DFT results

AcCuO6Te in P312, No. 149 was studied in r²SCAN (remark: without LO-TO splitting), where its highest Γ-point phonon frequency equals 709 1/cm.
Within GGA-PBEsol, GeSiO4 in I41md (-1% uniaxial strain along [110]) (remark: without LO-TO splitting) is found to have a highest Γ-point phonon frequency of 883 1/cm.
LuPd2Sn in Fm-3m, No. 225 (+2.25% shear deformation between [001] and [110]) was studied in GGA-PBEsol (remark: without LO-TO splitting), where its highest Γ-point phonon frequency equals 149 1/cm.
Within GGA-PBEsol, LaOsSi3 in I4mm, No. 107 (-2% equibiaxial strain in (001)) (remark: without LO-TO splitting) is found to have a highest Γ-point phonon frequency of 418 1/cm.
Within GGA-PBEsol, Pb4SSe2Te in P4/mmm, No. 123 (remark: without LO-TO splitting) is found to have a highest Γ-point phonon frequency of 182 1/cm.
Within GFN1-xTB (tight binding), HgPb4Se3Te2 in R3m, No. 160 (remark: without LO-TO splitting) is found to have a highest Γ-point phonon frequency of 194 1/cm.
Within SOGGA, O2S in Fdd2, No. 43 (remark: without LO-TO splitting) is found to have a highest Γ-point phonon frequency of 1241 1/cm. When O2S (Aea2) is measured, the highest zone-centre phonon is 1322 cm⁻¹ (infrared absorption).
FIrS in P3m1, No. 156 (pressurized to 4 GPa) was studied in rVV10 (remark: without LO-TO splitting), where its highest Γ-point phonon frequency equals 455 1/cm.